Calculated properties

CaScAl6 (P4/mmm, No. 123) by MS2 -> theoretical band gap 0.0 eV
gallium(II) sulfide (R-3m, No. 166), +2.4% uniaxial strain parallel to [11-20] by HSE06+D3 -> theoretical band gap 2.3 eV [experiment: GaS (3-layer polytype, R-3m): band gap 2.55 eV (film, room-temperature photoluminescence)]
cubic AlBiO3 by HISS -> theoretical band gap 3.5 eV
B5AlN4P2 (R3, No. 146), biaxially strained by -1% in the (0001) plane by PBE0 -> theoretical band gap 3.9 eV